DFT-PBEsol predicts that ScMnGe [P4/nmm] has a ΔHf of -0.60 eV/atom.

DFT (r2SCAN) gives ScTaCoSi2 [C2/m] an average Ta-site bond length (15 nearest neighbors) of 3.015 Å.

PET-OMat-S (machine-learned potential) gives AgC2N3 [Pnma] (remark: doubtful: it relaxed to a cell whose proportions differ from the given one's by over 8%) an average volume per atom of 19.7 Å³ per atom. Experimentally, it has a volume of 14.53 Å³/atom (diffraction).

DFT-PBEsol gives In5BAs4Sb2 [P3m1] a ΔHf of 0.11 eV/atom.

r²SCAN+D3(BJ)-ATM gives Ta2V3Rh [R-3m] a DOS within ~0.2 eV of EF of 1.032 states/eV per atom.

DFT-PBEsol gives Cr3Fe3Ga2 [Pmmm] (remark: doubtful) a ΔHf of 0.01 eV/atom.

hybrid DFT (HSE06) predicts that AuAsS4 [C2/c] has a ΔHf of 0.06 eV/atom.

DFT-PBEsol predicts that LaZr2Pd2 [I4/mmm] has a ΔHf of -0.46 eV/atom.

DFT-PBEsol predicts that Ba2Mg2Sb3 [C2/m] (-0.5% strain applied along the [001] axis) has a calculated minimum direct band gap of 0.284 eV.

DFT (r2SCAN) gives Cd4BeS5 [I-4m2] an elastic Debye temperature θD of 256.2 K.

PBEsol+D3(BJ) predicts that Li2Ga2Se3Te [C2] has a polycrystalline transverse sound velocity of 1.829 km s⁻¹ and an elastic Debye temperature θD of 212.9 K.

DFT (r2SCAN) predicts that Li2MnGeSe4 [I-42m] has a compression modulus of 39 GPa.

MACE-MPA-0 (machine-learned potential) predicts that HfTi5Sn4 [P4/m] (-0.75% equibiaxial strain in (001)) has an average volume per atom of 19.5 Å³ per atom.

hybrid DFT (HSE06) gives Rb2SnClBr5 [I4mm] an average volume per atom of 35.1 Å³ per atom.

vdW-DF3-opt2 gives Cs4RbKAs2 [P-6m2] (remark: doubtful: it includes the strain energy of another functional's geometry) a ΔHf of -0.37 eV/atom.

optPBE-vdW gives PrVOSe2 [C2/m] a calculated bandgap of 0.00 eV.

hybrid DFT (HSE06) gives AgTaO3 [C2/m] (at 1.5 GPa) a calculated minimum direct band gap of 3.607 eV.

DFT (LDA) gives MgC2 [P4_2/mnm] (+0.8% equibiaxial strain in (001)) a median optical excitation energy of 6.359 eV, a strain energy per atom of 1.141 meV atom⁻¹ and a mean in-plane stress σ∥ (positive = tensile) of 1.929 GPa.

hybrid DFT (HSE06) predicts that L12 VCo3 (+1% equibiaxial strain in (111)) has a DOS within ~0.2 eV of EF of 0.314 states/eV per atom and an average band velocity magnitude at EF of 4.922 10⁵ m/s.

DFT-PBEsol gives PtTl2F6 [P-3m1] (-1.5% strain applied along the [1-100] axis) an average volume per atom of 16.0 Å³ per atom.

WC gives InCrO2 [C2/m] a calculated bandgap of 0.00 eV.

SevenNet-l3i5+D3(BJ) (machine-learned potential) gives Ba5B3O9F [Cm] an average volume per atom of 17.6 Å³ per atom. In experiments on Ba5B3O9F (Pnma), the volume is 16.12 Å³/atom (293 K, diffraction).

DFT-PBEsol predicts that ScIn2SiTe2 [C2/c] (at 1 GPa) has an average volume per atom of 25.3 Å³ per atom.

hybrid DFT (HSE06) gives In3GaAs4 [I4/mmm] (at 1 GPa) a calculated bandgap of 0.00 eV. Measurements on In0.75Ga0.25As (alloy, F-43m) at ambient pressure find a band gap of 0.57 eV (12 K, band-to-band photoluminescence peak).

DFT (r2SCAN) predicts that Ca3Hf2S7 [I4/mmm] has a density ρ of 4.054 g/cm³, a mean nearest-neighbour distance of 2.575 Å, a unit-cell edge length a of 4.909 Å, a unit-cell parameter c of 23.86 Å and an average S-site bond length (2 nearest neighbors) of 2.502 Å.

DFT-PBEsol gives chalcopyrite MgSiP2 (-3% strain applied along the [110] axis) a calculated minimum direct band gap of 1.266 eV. In the lab, unstrained MgSiP2 (chalcopyrite, I-42d) shows a band gap of 2.03 eV (298 K, pseudodirect, E perpendicular to c, photoconductivity).

DFT-PBEsol predicts that Ga2S2Te [I4_1md] (-2% equibiaxial strain in (110)) has a calculated minimum direct band gap of 1.953 eV.

DFT (r2SCAN) gives VSnGe [P3_112] a net spin moment of 0.26 μB per atom.

LDA+SOC gives CsInHgSe2 [Cmme] a ΔHf of -0.44 eV/atom.

PET-OMAD-S (machine-learned potential) gives TiPt3Cu2 [Cmmm] an average volume per atom of 13.7 Å³ per atom.

DFT-PBEsol gives MnCo2Pd9 [P4/mmm] (using the MnCo2Ni9 cell parameters) a compression modulus of 665 GPa.

LDA (VWN) gives NiPtAl2 [P4/mmm] (shear strain of +1.5% between the [100] and [001] directions) a calculated bandgap of 0.00 eV.